Calculated properties

GGA-PBEsol run on Mg2MnN3 (P-1), -2% uniaxial strain along [001] finished: maximum site-projected spin moment = 0.936 μ_B, strain-induced change in total energy = 1.330 meV/atom, stress along the uniaxial loading direction (positive for tension) = -2.091 GPa
r2SCAN meta-GGA run on tetragonal SnTiSe4 (P-42c, No. 112), constrained to the SnGeSe4 lattice finished: DOS within ~0.4 eV of EF = 0.148 states/eV per atom
MGGAC run on monoclinic Sr2Ni6Sn (C2/m, No. 12), -1% [100] uniaxial strain finished: DOS within ~0.2 eV of EF = 0.784 states/eV per atom
r2SCAN meta-GGA run on monoclinic Mg3P2 (C2/m, No. 12) finished: computed band gap Eg = 1.83 eV [observed: Mg3P2 (Ia-3): band gap 1.6 eV (approximate value)]
GGA-PBEsol run on orthorhombic Nb2O5 (Pnma, No. 62) (remark: doubtful) finished: direction-averaged hole mass mh (harmonic mean) = 3.185 mₑ
v2-sregTM run on tetragonal Mn3Co4Ga (P4/mmm, No. 123) finished: computed band gap Eg = 0.00 eV
PET-OMat-S+D3(BJ) (machine-learned potential) run on triclinic C8H7BrO2 (P-1, No. 2), under 6 GPa finished: lowest optical-branch frequency at the BZ center (negative for an imaginary mode) = 15.95 cm⁻¹
PET-OMat-S (machine-learned potential) run on rhombohedral Ga7NAs6 (R3m, No. 160) finished: enthalpy of formation = -0.22 eV per atom
HSE06 hybrid DFT run on rhombohedral AgAlS2 (R3m, No. 160) finished: average volume per atom = 18.5 Å3/atom [observed: AgAlS2 (P3m1): volume 18.14 Å³/atom (diffraction)]
PBEsol+DMFT run on RuNi12Ga3 (P4/mmm) finished: maximum dynamically screened moment of a d shell in the paramagnetic state = 0.449 μ_B, largest equal-time local magnetic moment of any d shell = 1.582 μ_B, mass enhancement factor = 1.681
mBJ run on double perovskite Sr2NiWO6 (I4/m, No. 87), -1% [001] uniaxial strain finished: effective mass of electrons = 2.25 mₑ
HSE06+D3 run on tetragonal NICl6 (P-421m, No. 113) finished: density = 2.392 g/cc, average nearest-neighbor distance = 2.060 angstrom, a-axis lattice constant = 9.671 angstrom, unit-cell edge length c = 5.250 angstrom, average distance from the N site to its 4 nearest neighbors = 1.775 angstrom
HSE06 hybrid DFT run on orthorhombic B3P2As (Pmm2, No. 25), under 8 GPa finished: computed band gap Eg = 1.85 eV
GGA-PBEsol run on orthorhombic MnCu5 (Cmmm, No. 65) finished: vL (polycrystal) = 5.173 km/s, polycrystalline transverse sound velocity = 2.611 km/s, Debye temperature from elastic constants = 384.1 K
evGW0@r2SCAN run on rhombohedral La2CF2 (R-3m, No. 166) finished: computed minimum direct band gap = 1.573 eV
r2SCAN meta-GGA run on hexagonal CoCN2 (P63/mmc, No. 194) finished: average volume per atom = 8.9 Å3/atom
r2SCAN+rVV10+SOC run on C10Br8N2 (P21/c) (remark: doubtful) finished: effective mass of electrons = 2.33 mₑ
SevenNet-0 (machine-learned potential) run on monoclinic Sr2ZrHfO6 (P21/c, No. 14) finished: compression modulus = 154 GPa
SevenNet-0 (machine-learned potential) run on Ni2AgCu2Al5 (C2/m) finished: compression modulus = 103 GPa
SCAN+rVV10 run on trigonal Sc6SeTe8 (P3m1, No. 156) finished: computed minimum direct band gap = 1.237 eV
r2SCAN+D3(BJ) run on triclinic Sc2Si4O11 (P-1, No. 2), under 6 GPa finished: longest O bond length in the first coordination shell = 1.807 angstrom, change in cell volume = -9.700 %
r2SCAN meta-GGA run on monoclinic Ca2RuNbO6 (C2/m, No. 12) finished: average volume per atom = 11.9 Å3/atom
MACE-MPA-0 (machine-learned potential) run on AgCu2AsTe3S (Cm) finished: GH = 11.23 GPa, Young's modulus (Voigt–Reuss–Hill average) = 30.99 GPa, Poisson's ratio (Voigt–Reuss–Hill average) = 0.380, vL (polycrystal) = 3.198 km/s, polycrystalline transverse sound velocity = 1.408 km/s, Debye temperature from elastic constants = 158.6 K
PET-OMat-S+D3(BJ) (machine-learned potential) run on rhombohedral In3GaTe2Se2 (R3m, No. 160) finished: GH = 13.87 GPa, Young's modulus (Voigt–Reuss–Hill average) = 35.51 GPa, elastic constant C11 = 60.52 GPa, elastic constant C12 = 21.17 GPa, elastic constant C13 = 13.78 GPa, elastic constant C33 = 34.82 GPa